{"compound": "Ag5Sn", "system": "(010) film, about 9 Å thick ({110} on the underlying cubic axes), with In for the outermost Ag", "method": "HISS", "theoretical VBM–CBM gap [eV]": 0.00}
{"compound": "MgCu₆Si₂", "space_group": "P4/mmm", "system": "neutral vacant magnesium site (Va_Mg), 36-atom supercell, referenced to the pure elements", "method": "DFT (PBEsol)", "formation energy E_f [eV]": 1.92}
{"compound": "Ba6AgN", "space_group": "R-3", "system": "neutral Ba vacancy, 32-atom cell, from the pure elements", "method": "SevenNet-l3i5 (machine-learned potential)", "formation energy E_f [eV]": 0.40}
{"compound": "M'-yttrium tantalate", "system": "calcium substitutional on tantalum (Ca_Ta), on 1 of 4 sublattice sites", "method": "HSE06 hybrid DFT", "theoretical widest gap in the density of states around EF [eV]": 3.183, "theoretical E_LUMO − E_HOMO [eV]": 0.000, "net μ_spin per cell [Bohr magnetons]": 3, "largest atomic spin magnetic moment [Bohr magnetons]": 0.687, "observed": "YTaO4 (P2/c): optical gap 5.1 eV (at an unstated temperature, from absorption and luminescence, on a powder)"}
{"compound": "D019 Ti3In", "space_group": "P63/mmc", "system": "Ge substituting for Ti, 1 in 18", "method": "DFT (PBEsol)", "energy of substitution [eV]": -0.37}
{"compound": "SrPd₂Sb₂", "space_group": "P4/nmm", "system": "(100) surface plane, 13.9 Å slab", "method": "r2SCAN meta-GGA", "electron work function [eV]": 4.08}
{"compound": "Pd3Ag13", "space_group": "Amm2", "system": "Pt substituting for Ag (site 4 of 7), 1 in 26", "method": "DFT (PBEsol)", "DOS within ~0.4 eV of EF [states/eV per atom]": 0.289}
{"compound": "PtAu8Ag6", "space_group": "R-3", "system": "neutral Au vacancy (next to 6 Ag and 7 Au), 30-atom cell, from the pure elements", "method": "DFT-LDA", "remark": "doubtful: it includes the strain energy of another functional's geometry", "formation energy E_f [eV]": 1.48}
{"compound": "Ca₃Ga₂Ge₂", "space_group": "Immm", "system": "(010) surface plane, 6.7 Å slab", "method": "DFT (PBEsol)", "remark": "doubtful", "DOS within ~0.2 eV of EF [states/eV per atom]": 0.513}
{"compound": "ScMnSi", "space_group": "P4/nmm", "system": "(001) surface plane, 13.3 Å slab", "method": "DFT (PBEsol)", "mean nearest-neighbour (NN) spacing [Å]": 2.505, "extent of the slab's atomic coordinates along the surface normal [Å]": 10.88, "separation of the closest pair of atoms [Å]": 2.389}
{"compound": "La₂Zn₂SiGe", "space_group": "C2/m", "method": "PET-OMAD-S (machine-learned potential)", "GH [GPa]": 46.76, "VRH Young's modulus [GPa]": 115.8, "highest Γ-point phonon frequency of the simulation cell [1/cm]": 329.9, "energy of mixing ΔE_mix (reference states: LaZnSi and LaZnGe, both in space group P63/mmc) [meV/atom]": -2.023, "Poisson's ratio (Voigt–Reuss–Hill average)": 0.238, "longitudinal acoustic velocity (polycrystalline average) [km/s]": 4.609}
{"compound": "Sc₇CoBr₁₂", "space_group": "R-3", "system": "selenium substitutional on bromine (Se_Br) (site 1 of 2), 8.33% Se doping", "method": "HSE12", "remark": "doubtful", "theoretical widest gap in the density of states around EF [eV]": 0.945}